Calculated properties

At the LDA level, Mg₆Ir₂Ag (No. 164) shows an average DOS within approximately ±0.2 eV of the Fermi level of 0.427 states/eV per atom.
According to r2SCAN, Ta₄B₃P (No. 166) has an average DOS within approximately ±0.2 eV of the Fermi level of 0.207 states/eV per atom.
According to PBEsol, Ba₂SrAu (No. 59) has an average DOS within approximately ±0.2 eV of the Fermi level of 1.060 states/eV per atom.
According to r2SCAN, Rh₄Cu₂In₂BC (No. 139) (+4.5% shear deformation between [110] and [001]) has an average DOS within approximately ±0.2 eV of the Fermi level of 0.303 states/eV per atom, an E_strain of 2.341 meV/atom and a τ_shear of 1.337 GPa.
According to OFR2, VAu (No. 123) (uniaxial strain ∥ [001]: -1.5%) has an average DOS within approximately ±0.2 eV of the Fermi level of 1.284 states/eV per atom, an avg. Fermi velocity v_F of 3.345 10⁵ m/s, an E_strain of 1.207 meV/atom and an axial stress under uniaxial loading (tensile positive) of -1.281 GPa.
At the HSE12 level, ZrSc₂Pt₃Zn₃ (No. 38) shows an average DOS within approximately ±0.2 eV of the Fermi level of 0.578 states/eV per atom.
At the HSE06 level, BaNiGa2 (Cmcm) (+3.38% shear strain between [001] and [010]) shows an average DOS within approximately ±0.2 eV of the Fermi level of 0.429 states/eV per atom, an E_strain of 1.705 meV/atom and a τ_shear of 0.736 GPa.
According to HSE06, Nb₃Mo₃PbGe (No. 146) (ε = +3% along [0001], all other strain components zero) has an average DOS within approximately ±0.2 eV of the Fermi level of 0.338 states/eV per atom, an E_strain of 14.40 meV/atom and an axial stress under uniaxial loading (tensile positive) of 8.890 GPa.
According to r2SCAN+D3(BJ), 1T-niobium diselenide (+4.5% shear deformation between [0001] and [11-20]) has an average DOS within approximately ±0.2 eV of the Fermi level of 0.591 states/eV per atom, an avg. Fermi velocity v_F of 4.619 10⁵ m/s, an E_strain of 2.486 meV/atom and a τ_shear of 0.800 GPa.
At the PBEsol level, TiCo2Si6 (P-3m1) (-3% biaxial strain in the (11-20) plane, other dimensions held) shows an average DOS within approximately ±0.2 eV of the Fermi level of 0.346 states/eV per atom, an E_strain of 32.42 meV/atom and an average in-plane normal stress (+ tensile, − compressive) of -12.91 GPa.
According to LDA, L21 UNi₂In ((001) biaxial strain, ε = +1.2%) has an average DOS within approximately ±0.2 eV of the Fermi level of 1.479 states/eV per atom, an avg. Fermi velocity v_F of 1.866 10⁵ m/s, an E_strain of 3.787 meV/atom and an average in-plane normal stress (+ tensile, − compressive) of 3.161 GPa.
According to r2SCAN+SOC, FeAu (No. 221) (remark: not the ground state) has an average DOS within approximately ±0.2 eV of the Fermi level of 0.865 states/eV per atom, a maximum local spin moment of 3.196 μB, a largest absolute orbital contribution to an atom's magnetic moment of 0.055 μB and an E − E(P4/mmm) of 95.09 meV/atom. In the lab, FeAu (P4/mmm) shows an ordered moment of 2.5 μB (film, for Fe).
At the PBEsol level, MnV₅Cr₂ (No. 139) (at the lattice parameters of TiV₅Cr₂) shows an average DOS within approximately ±0.2 eV of the Fermi level of 1.144 states/eV per atom, a modulus of elasticity (Hill average) of 116.9 GPa, a C11 of 310.1 GPa, a C12 of 116.2 GPa, a C13 of 113.3 GPa and a C33 of 311.8 GPa.
At the SCAN level, ZrMo₃ (No. 225) (at the lattice parameters of TiMo₃) shows an average DOS within approximately ±0.2 eV of the Fermi level of 0.712 states/eV per atom and an avg. Fermi velocity v_F of 6.854 10⁵ m/s.
At the r2SCAN level, tungsten shows an average DOS within approximately ±0.2 eV of the Fermi level of 0.394 states/eV per atom and an avg. Fermi velocity v_F of 8.470 10⁵ m/s.
According to r2SCAN, Sc₄Ti₂N (No. 139) has an average DOS within approximately ±0.2 eV of the Fermi level of 0.740 states/eV per atom, a near-E_F spin polarization of -44.13 % and a maximum local spin moment of 1.517 μB.
At the SCAN level, SrPtGa₂Si (No. 107) (pressurized to 7.5 GPa) shows an average DOS within approximately ±0.2 eV of the Fermi level of 0.355 states/eV per atom.
According to LDA+SOC, Ti₅Se₄ (No. 87) (pressurized to 2.5 GPa) has an average DOS within approximately ±0.2 eV of the Fermi level of 0.733 states/eV per atom.
According to r2SCAN+D3(BJ), Cu₂RhI₆ (No. 148) has an average DOS within approximately ±0.2 eV of the Fermi level of 1.112 states/eV per atom, a C11 of 44.50 GPa, a C12 of 44.40 GPa, a C13 of 10.94 GPa, a C33 of 23.75 GPa and a C44 of 3.01 GPa.
At the mBEEF level, ordered ScAs₀.₅Sb₀.₅ (No. 166) ((10-10) biaxial strain, ε = -0.75%) shows an average DOS within approximately ±0.2 eV of the Fermi level of 0.153 states/eV per atom and an avg. Fermi velocity v_F of 6.730 10⁵ m/s.
At the OFR2 level, CoNi₂Pd₃ (No. 155) shows an average DOS within approximately ±0.2 eV of the Fermi level of 1.368 states/eV per atom, a near-E_F spin polarization of -78.39 % and a maximum local spin moment of 2.068 μB.
At the MVS level, LaNiO₃ (No. 74) shows an average DOS within approximately ±0.2 eV of the Fermi level of 0.368 states/eV per atom.
At the HSE06 level, NbZrN₂ (No. 187) shows an average DOS within approximately ±0.2 eV of the Fermi level of 0.284 states/eV per atom.
At the PBEsol level, Y₅Pt₄ (No. 12) shows an average DOS within approximately ±0.2 eV of the Fermi level of 0.686 states/eV per atom.